Simulation summary

compound & symmetry & system & measured & theory & remark & result \\
\hline
Bi2VK4 & Cmcm & - & - & PBE & - & largest spin moment on one atom 2.690 μB \\
spinel CdAl2S4 & Fd-3m & - & - & WC & - & hole mass (harmonic mean over directions) 0.647 m_e \\
palladium monosilicide & P2_13 & - & PdSi (Pnma): volume = 14.51 Å³/atom (diffraction) & PBE & - & volume 14.5 Å³ per atom \\
Al3InC3 & P-6m2 & uniaxially strained by -1.5% along [1-100] & - & PBEsol & - & mean transverse strain 0.508 % \\
Ga3NO3 & R-3m & -1% uniaxial strain along [11-20] & - & HSE06@PBE & - & calculated smallest direct gap 3.076 eV \\
Co2Rh & P-6m2 & uniaxially strained by +1% along [0001] & - & PBE & doubtful & energy relative to the unstrained cell 1.175 meV/atom \\
Sc5GaN6 & Cm & - & - & PET-MAD-S 1.6 (machine-learned potential) & - & lowest optical phonon at the zone centre (negative if imaginary) 72.54 cm⁻¹ \\
titanium orthosilicate & P2 & under biaxial strain of +3% in the (100) plane & - & PBEsol+U & doubtful: the result may have an error that comes from the set-up or the analysis & hole mass (harmonic mean over directions) 1.958 m_e \\